Computed values

ZrO2 in P4_2/nmc; GGA-PBEsol; ρ: 6.145 g/cm³; unit cell dimension a: 3.587 Å; lattice constant c: 5.176 Å; vs experimental value: density 6.1 g/cm³ (tetragonal), a = 3.599, c = 5.159 Å (powder X-ray diffraction)
LiBiSe2 in R-3m; r²SCAN; volume: 24.2 Å3/atom